First-principles data

We ran HSE06 hybrid DFT on the thallium lithium manganese hydride Tl₂LiMnH₆ in No. 164 (lattice fixed to that of Cs₂LiMnH₆) and found that its net magnetic moment μ is 0.20 μ_B/atom.

We ran r2SCAN meta-GGA on hcp Al in P63/mmc (at 5 GPa) and found that its atomic volume is 15.2 Å³/atom. Experiment gives Al (Fm-3m) at ambient pressure a volume of 16.60 Å³/atom (diffraction).

We ran rev-vdW-DF2 on Ti₂Pt₃S₃Se₇ in No. 156 (P = 4 GPa) and found that its atomic volume is 19.1 Å³/atom.

When the tin carbide Sn₁₃C in No. 44 is calculated with r2SCAN meta-GGA, the mass density is 5.764 g/cc, the mean NN distance is 2.660 angstrom, the cell length a is 4.474 angstrom, the b is 31.61 angstrom, the lattice parameter c is 6.337 angstrom and the average distance from the Sn site to its first coordination shell is 2.786 angstrom.

We ran DFT-LDA on Mo₄CrW₅Co₂ intermetallic in No. 12 (lattice fixed to that of Mo₄Mn₅CrCo₂) and found that its D(E) averaged from about 0.4 eV below to about 0.4 eV above EF is 0.890 states/eV per atom.

We ran DFT (PBEsol) on CrCo₅ intermetallic in No. 65 (remark: doubtful) and found that its atomic volume is 10.4 Å³/atom.

When WMo₂S₂Se₄ in No. 8 (-2.4% isotropic strain within the (001) plane) is calculated with GFN1-xTB (tight binding) (remark: doubtful: it relaxed to a cell whose proportions differ from the given one's by over 8%), the E_strain is 7.947 meV per atom and the average in-plane stress (tensile positive) is -3.131 GPa.

When Nb₃In intermetallic in No. 223 (+2% (001) biaxial strain, out-of-plane dimension fixed) is calculated with PET-OMAD-S (machine-learned potential), the E_strain is 13.83 meV per atom and the average in-plane stress (tensile positive) is 5.756 GPa.